Simulation summary

## CeScSi (#139), -1% equibiaxial strain in (001)
hybrid DFT (HSE06) results
density of states within about 0.2 eV of the Fermi energy: 0.313 states/eV per atom
near-E_F spin polarization: 54.18 %
maximum site-projected spin moment: 1.238 Bohr magnetons
measured: unstrained CeScSi (P-1): ordered moment = 1.51 μB (for Ce, 1.5 K, neutron powder diffraction)

## BaPdPbSi₂ (#107), at the lattice parameters of BaPdGeSi₂
DFT (LDA) results
density of states within about 0.2 eV of the Fermi energy: 0.324 states/eV per atom

## RuLiO3 (Pmmm), on the lattice of RuAgO3
DFT (r2SCAN) results
density of states within about 0.2 eV of the Fermi energy: 0.692 states/eV per atom

## A15 V₃Si, uniaxial ε_[111] = +1.6%, ε_⊥ = 0
hybrid DFT (HSE06) results
density of states within about 0.2 eV of the Fermi energy: 1.059 states/eV per atom
elastic strain energy: 3.290 meV atom⁻¹
tension-positive uniaxial stress: 4.895 GPa

## CoPtAl₂ (#26)
r2SCAN+rVV10 results
density of states within about 0.2 eV of the Fermi energy: 0.528 states/eV per atom

## HfRuTiSi₂ (#119)
DFT (r2SCAN) results
density of states within about 0.2 eV of the Fermi energy: 0.530 states/eV per atom
Voigt–Reuss–Hill shear modulus: 59.84 GPa
isotropic Young's modulus in the Voigt–Reuss–Hill (VRH) scheme: 161.5 GPa
C11: 233.0 GPa
C12: 142.3 GPa
C13: 139.8 GPa

## VGe₂ (#139)
HISS+SOC results
density of states within about 0.2 eV of the Fermi energy: 0.293 states/eV per atom
Fermi-surface average of v_F: 6.958 10⁵ m/s

## YPdAu₄ (#160)
DFT-PBEsol results
density of states within about 0.2 eV of the Fermi energy: 0.476 states/eV per atom
ħω_p (directional average): 4.090 eV
in-plane Drude plasma frequency: 4.305 eV
ħω_p,c: 3.622 eV
direction-averaged resistivity scaling figure of merit (ρ_0λ): 15.55 10⁻¹⁶ Ω m²
basal-plane ρλ: 14.43 10⁻¹⁶ Ω m²

## Fe₄Ir (#87)
HISS results
density of states within about 0.2 eV of the Fermi energy: 0.299 states/eV per atom
near-E_F spin polarization: -40.18 %
maximum site-projected spin moment: 3.200 Bohr magnetons

## V₃Ag (#65)
DFT (LDA) results
density of states within about 0.2 eV of the Fermi energy: 1.064 states/eV per atom
Fermi-surface average of v_F: 2.894 10⁵ m/s

## Ti₃AgN (#194)
DFT-PBEsol results
density of states within about 0.2 eV of the Fermi energy: 0.863 states/eV per atom
Voigt–Reuss–Hill shear modulus: 76.51 GPa
isotropic Young's modulus in the Voigt–Reuss–Hill (VRH) scheme: 195.8 GPa
C11: 268.0 GPa
C12: 95.52 GPa
C13: 76.18 GPa

## Pd5SnSi (P4/mmm)
r2SCAN+SOC results
density of states within about 0.2 eV of the Fermi energy: 0.143 states/eV per atom

## AlBNP (#25), -2.4% [001] uniaxial strain
DFT-PBEsol results
density of states within about 0.2 eV of the Fermi energy: 0.159 states/eV per atom
Fermi-surface average of v_F: 8.864 10⁵ m/s
ħω_p (directional average): 5.699 eV
direction-averaged resistivity scaling figure of merit (ρ_0λ): 14.67 10⁻¹⁶ Ω m²

## WSi₃C₄ (#38), -1.5% equibiaxial strain in (001)
MGGAC results
density of states within about 0.2 eV of the Fermi energy: 0.217 states/eV per atom

## MgTi₃C (#221)
DFT (LDA) results
density of states within about 0.2 eV of the Fermi energy: 0.602 states/eV per atom
Voigt–Reuss–Hill shear modulus: 106.2 GPa
isotropic Young's modulus in the Voigt–Reuss–Hill (VRH) scheme: 257.3 GPa
C11: 321.5 GPa
C12: 61.98 GPa
C44: 92.87 GPa

## BaMg₄Sn₂Si (#123), at the lattice parameters of BaMg₄Ge₂Si
r2SCAN+SOC results
density of states within about 0.2 eV of the Fermi energy: 0.165 states/eV per atom

## SrNiAgZn (#160)
DFT (r2SCAN) results
density of states within about 0.2 eV of the Fermi energy: 0.460 states/eV per atom
Fermi-surface average of v_F: 5.545 10⁵ m/s

## Ta₃ZrW₂ (#123)
rev-vdW-DF2 results
density of states within about 0.2 eV of the Fermi energy: 0.967 states/eV per atom

## PtPbBiO6 (P312)
SG4 results
density of states within about 0.2 eV of the Fermi energy: 0.359 states/eV per atom
Voigt–Reuss–Hill shear modulus: 42.24 GPa
isotropic Young's modulus in the Voigt–Reuss–Hill (VRH) scheme: 108.3 GPa
C11: 193.5 GPa
C12: 95.43 GPa
C13: 54.56 GPa

## LuCoF₆ (#148)
DFT (r2SCAN) results
remark: doubtful: the run may have ended in a false, metastable or unconverged electronic or spin state
density of states within about 0.2 eV of the Fermi energy: 0.671 states/eV per atom
near-E_F spin polarization: -100 %

## Tl₂VF₆ (#225), +1.6% [111] uniaxial strain
DFT-PBEsol results
remark: doubtful: the average over energy may be far from the value at the Fermi level itself, and can even change the other way
density of states within about 0.2 eV of the Fermi energy: 0.871 states/eV per atom

## NiAuIn2 (R3m)
HISS results
density of states within about 0.2 eV of the Fermi energy: 0.365 states/eV per atom
Fermi-surface average of v_F: 8.231 10⁵ m/s

## In2Ni2Te (P-6m2)
DFT (r2SCAN) results
density of states within about 0.2 eV of the Fermi energy: 0.536 states/eV per atom
near-E_F spin polarization: -17.24 %
Voigt–Reuss–Hill shear modulus: 23.24 GPa
isotropic Young's modulus in the Voigt–Reuss–Hill (VRH) scheme: 63.91 GPa
C11: 134.2 GPa
C12: 70.50 GPa

## Y2Mn2CoRuGe4 (C222)
DFT (r2SCAN) results
density of states within about 0.2 eV of the Fermi energy: 0.487 states/eV per atom
near-E_F spin polarization: -1.23 %
maximum site-projected spin moment: 3.391 Bohr magnetons

## W2IrNi (P4/mmm), on the lattice of W2IrRh
revTPSS results
density of states within about 0.2 eV of the Fermi energy: 0.868 states/eV per atom
Fermi-surface average of v_F: 3.923 10⁵ m/s

## WAu₅ (#65)
BLYP results
density of states within about 0.2 eV of the Fermi energy: 0.825 states/eV per atom

## TiRh₂Ge₂ (#139), +3% biaxial strain parallel to (001), zero out-of-plane strain
hybrid DFT (HSE06) results
density of states within about 0.2 eV of the Fermi energy: 0.452 states/eV per atom
elastic strain energy: 31.81 meV atom⁻¹
mean in-plane stress σ_∥ (positive = tensile): 9.775 GPa

## BaCuZnAs2 (I-4m2)
HISS+SOC results
density of states within about 0.2 eV of the Fermi energy: 0.339 states/eV per atom

## In₂GaNSb₂ (#156), +3% equibiaxial strain in (11-20)
DFT (r2SCAN) results
remark: doubtful: the average over energy may be far from the value at the Fermi level itself, and can even change the other way
density of states within about 0.2 eV of the Fermi energy: 0.193 states/eV per atom

## Pd2AuIn4 (C2/m), +3% shear strain between [010] and [001]
DFT (r2SCAN) results
density of states within about 0.2 eV of the Fermi energy: 0.387 states/eV per atom
elastic strain energy: 2.030 meV atom⁻¹
shear stress component: 0.975 GPa

## Mg₆AgGa (#139)
vdW-DF-cx results
density of states within about 0.2 eV of the Fermi energy: 0.341 states/eV per atom

## γ-TiCu (P4/nmm)
hybrid DFT (HSE06) results
density of states within about 0.2 eV of the Fermi energy: 0.438 states/eV per atom
Fermi-surface average of v_F: 4.822 10⁵ m/s